Simulation summary

PET-OMAD-S (machine-learned potential) gives AlGa$_{3}$O$_{6}$ in No. 146 (ε$_{biax}$ = -0.8% in the (10$\bar{1}$0) plane) a mean atomic volume of 9.3 Å^3/atom. PET-OMat-S (machine-learned potential) predicts that YAlB$_{2}$N$_{4}$ in No. 6 (remark: without LO-TO splitting) has a highest optical phonon frequency at Γ of 1191 cm⁻¹. SevenNet-l3i5 (machine-learned potential) gives CoNiTe$_{2}$ in No. 164 (ε_[0001] = -2%, uniaxial) a mean atomic volume of 17.8 Å^3/atom. revTPSS gives a two-dimensional (2D) nanosheet of GeSb$_{2}$S$_{4}$ (remark: doubtful: the gap is so narrow that the bands may be crossed or inverted) a calculated band gap E$_{g}$ of 0.12 eV. DFT-HSE06 predicts that InTaAs$_{2}$Cl$_{2}$ in No. 6 (ε$_{biax}$ = +1.6% in the (001) plane) has a calculated band gap E$_{g}$ of 0.00 eV. rev-vdW-DF2 gives Sc2Se2Te in R3m a volumetric mass density of 4.901 g/cm³, an average distance from each atom to its closest neighbor of 2.740 Å, a lattice parameter a of 3.911 Å, a cell parameter along the c axis of 28.82 Å and an average nearest-neighbor distance at the 6-coordinate Sc site of 2.780 Å. DFT-PBEsol predicts that V2H in C222 has a density of electronic states g(E) within roughly 0.2 eV on either side of the Fermi level of 0.671 states/eV per atom and a ⟨v$_{F}$⟩ of 3.390 10⁵ m/s. DFT (LDA) predicts that Ge2SeS in Pmc21 (-1.2% biaxial strain in the (001) plane) has a calculated band gap E$_{g}$ of 0.62 eV. In the lab, unstrained Ge2SeS (alloy, Pnma) shows a band gap of 1.28 eV (optical absorption). HSE06@PBE gives In$_{2}$GaAlO$_{6}$ in No. 187 a calculated direct band gap of 3.766 eV. rSCAN predicts that InGa3Al3As7 in Cm (remark: doubtful: it includes the strain energy of another functional's geometry) has an E$_{f}$ of -0.52 eV/atom. PBE+U gives Gd$_{3}$Pd$_{4}$As$_{2}$P$_{2}$ in No. 47 a lattice parameter a of 4.078 Å, a b-axis lattice constant of 4.167 Å and a cell parameter along the c axis of 12.46 Å. DFT-PBEsol predicts that Fe$_{2}$Pt$_{3}$Ni$_{3}$ in No. 115 (ε$_{biax}$ = -3% in the (001) plane) has an ε$_{⊥}$ (normal to the (001) plane) of 3.365 %. DFT-PBE predicts that a two-dimensional (2D) nanosheet of ZrTiSnSe$_{6}$ (in-plane ε$_{xx}$ = ε$_{yy}$ = +1.2%) has an EA of 5.41 eV. optB88-vdW predicts that W4Se5Te3 in Cm has a mean atomic volume of 23.7 Å^3/atom. DFT-PBEsol gives Heusler TiCo$_{2}$Sn a net spin moment of 0.49 μB/atom. Experiment gives TiCo2Sn (Fm-3m) a saturation moment per atom of 0.482 μB (L2_1). DFT-PBEsol predicts that YIn4N5 in I4/m has a mean atomic volume of 12.9 Å^3/atom. DFT-PBEsol predicts that ScPt3 in Pm-3m (on the lattice of GdPt3) has a bulk modulus B of 135 GPa. DFT-PBEsol gives HZO (HfZrO$_{4}$) in No. 7 a mean atomic volume of 11.1 Å^3/atom. PET-OMAD-S (machine-learned potential) predicts that HfZrS$_{4}$ in No. 14 has an energy difference ΔE with respect to the P$\bar{4}$m2 phase of -117.1 meV per atom. PET-MAD-S 1.6 (machine-learned potential) gives InSn in No. 194 a mean atomic volume of 28.9 Å^3/atom. DFT-PBE predicts that copper indium oxide (CuInO$_{2}$) in No. 160 has a mean atomic volume of 14.3 Å^3/atom. When CuInO2 (R-3m) is measured, the volume is 13.60 Å³/atom (diffraction). PBE+D3(BJ) gives Mo4SSe5Te2 in P3m1 (-0.8% biaxial strain in the (0001) plane) an electron effective mass of 0.58 mₑ. rev-vdW-DF2 gives Hf2Si6C5Ge3 in P3m1 an E$_{f}$ of 0.05 eV/atom. DFT-PBE gives MnSnBi in No. 69 a calculated band gap E$_{g}$ of 0.00 eV.